Calculations on chalcopyrite AgAlSe2 (-4.5% biaxial strain in the (100) plane) with PET-OMAD-S+D3(BJ) (machine-learned potential) yield a wavenumber of the lowest-lying optical phonon at the Brillouin zone centre (negative if imaginary) of -31.73 cm-1.
Calculations on ordered CdSe0.5Te0.5 [Cm, #8] with MACE-MPA-0+D3(BJ) (machine-learned potential) yield a ΔE_f of -0.46 eV/atom.
Calculations on ordered BaZr0.5Ti0.5O3 [P4mm, #99] (+1% biaxial strain in the (001) plane) with PBE (remark: doubtful) yield a hole effective mass (harmonic mean over directions) of 1.239 mₑ.
With SCAN, we obtain for NaBiTiSnO6 [R3] (-3% uniaxial strain along [11-20], other dimensions held) a theoretical minimum vertical band gap of 2.834 eV.
Calculations on Bi1 O4 P1 [Cmcm, #63] (+2.25% biaxial strain in the (010) plane, other dimensions held) with HSE06@PBE yield a theoretical minimum vertical band gap of 5.513 eV.
With SevenNet-l3i5 (machine-learned potential), we obtain for Al2AsSb [P-4m2] (-3% uniaxial strain along [100]) an energy difference ΔE with respect to the unstrained lattice of 4.930 meV per atom and a uniaxial stress (+ tensile, − compressive) of -1.974 GPa.
With HSE06, we obtain for I4 Mn1 Pb1 [R-3m, #166] (on the lattice of PbCdI4) a theoretical electronic band gap of 3.31 eV.
Calculations on Y2Ni3PCl [R3m] with MACE-MPA-0 (machine-learned potential) (remark: doubtful: it relaxed to a cell whose proportions differ from the given one's by over 8%) yield a ΔE_f of -0.67 eV/atom.
With GFN1-xTB (tight binding), we obtain for ordered In0.5Ga0.25Al0.25N [P3m1, #156] (+1.6% biaxial strain in the (0001) plane) an energy difference ΔE with respect to the unstrained lattice of 3.437 meV per atom and an average in-plane stress (tensile positive) of 2.377 GPa.
With PBEsol, we obtain for a sheet of Zr3SnS8 an electron work function of 6.49 eV.
With PBE0@PBE, we obtain for Ga1 In1 O3 [Cm, #8] (+0.75% uniaxial strain along [010]) a theoretical minimum vertical band gap of 3.813 eV. Experiment gives unstrained Ga1 In1 O3 (β-Ga2O3 type, C2/m) a band gap of 3.3 eV (approximate).
Calculations on Ag1 F4 Li1 [P2_1/c, #14] (+4.5% uniaxial strain along [100]) with PBE+D3(BJ) (remark: doubtful) yield a hole effective mass (harmonic mean over directions) of 6.391 mₑ.
With PBE+D3(BJ), we obtain for Nb1 S7 Se1 W3 [P3m1, #156] a density of states within about 0.4 eV of the Fermi energy of 0.189 states/eV per atom.
Calculations on VNbC2 [P-6] (on the lattice of TaNbC2) with r²SCAN+rVV10 yield a density of states within about 0.4 eV of the Fermi energy of 0.597 states/eV per atom.
Calculations on cubic perovskite MgSnO3 with PBE yield an electron effective mass of 0.23 mₑ.
Calculations on ordered GeS0.5Se0.5 [Pmn2_1, #31] with HSE03 yield a theoretical electronic band gap of 1.21 eV. As measured, GeS0.5Se0.5 (alloy, Pnma) has a band gap of 1.28 eV (optical absorption).
Calculations on ordered Ta0.5Nb0.5WS4 [Cmmm, #65] with GFN1-xTB (tight binding) yield a V/N of 18.9 Å^3/atom.
Calculations on hexagonal diamond Si [P63/mmc] with PBE yield a V/N of 20.4 Å^3/atom. When Si (Fd-3m) is measured, the volume is 20.02 Å³/atom (diffraction).
Calculations on a two-dimensional (2D) nanosheet of Br4 Fe1 Mn1 (+1% uniaxial strain in its plane, at right angles to a shortest lattice vector) with LDA yield a theoretical electronic band gap of 0.00 eV.
With r²SCAN, we obtain for wurtzite GaSb [P63mc] (remark: without LO-TO splitting) a highest phonon wavenumber at q = 0 (without LO–TO splitting) of 225 cm-1. In the lab, GaSb (zinc blende, F-43m) shows a highest zone-centre phonon of 225.6 cm⁻¹ (Raman scattering).
With PET-MAD-S 1.6 (machine-learned potential), we obtain for ordered Sn0.5Si1.5GeC [P3m1, #156] (+2% biaxial strain in the (0001) plane) an energy difference ΔE with respect to the unstrained lattice of 9.205 meV per atom and an average in-plane stress (tensile positive) of 4.249 GPa.
Calculations on ordered Mg0.25Cd0.75S0.5Se0.5 [Amm2, #38] (-1.2% biaxial strain in the (010) plane) with revPBE+D3(BJ) yield a hole effective mass (harmonic mean over directions) of 0.330 mₑ.
Calculations on B2 CaHg with PBEsol yield a density of states within about 0.2 eV of the Fermi energy of 0.558 states/eV per atom, a mean Fermi velocity ⟨v_F⟩ of 7.893 10⁵ m/s and a melting temperature T_m of 1194 K. Experiment gives it a melting point of 1234 K (polycrystal, thermal analysis).
Calculations on TaSiC2 [P3m1] with PET-MAD-S 1.6 (machine-learned potential) yield a bulk modulus of 213 GPa.
Calculations on Au1 Ge2 Ir1 Zn2 [R3m, #160] with PET-OMat-S (machine-learned potential) yield a V/N of 18.5 Å^3/atom.
With r²SCAN, we obtain for C1 S2 Ti2 [I4/mmm, #139] (remark: doubtful) a density of states within about 0.2 eV of the Fermi energy of 0.193 states/eV per atom.
Calculations on half-Heusler YPdSb with r²SCAN yield a theoretical density of 7.402 g/cc, a mean nearest-neighbor separation of 2.848 angstrom, an a-axis length of 6.577 angstrom and a ⟨d⟩ from the Pd site to its 8 NNs of 2.848 angstrom. Measurements on it find a = 6.497 Å (MgAgAs type (half-Heusler)).
With PBEsol, we obtain for O5 Ti1 W1 [Pm, #6] (at 2.5 GPa) a first-shell W bond distance (max.) of 2.104 angstrom and a volumetric change of -1.671 %.
With PBEsol, we obtain for fcc Cu (remark: doubtful) a theoretical density of 9.295 g/cc. Experiment gives Cu (Fm-3m) a density of 8.96 g/cm³ (cubic, 298 K).
Calculations on SrBaTi2O6 [Fm-3m] with PBE yield a V/N of 12.6 Å^3/atom.
With RPBE, we obtain for Ni3RhAl4 [Im-3m] (remark: doubtful: it includes the strain energy of another functional's geometry) a ΔE_f of -0.70 eV/atom.
Calculations on Cd1 In1 O4 Sc1 [R3m, #160] (at 7.5 GPa) with PBEsol yield a total (electronic + ionic) dielectric constant of 12.2.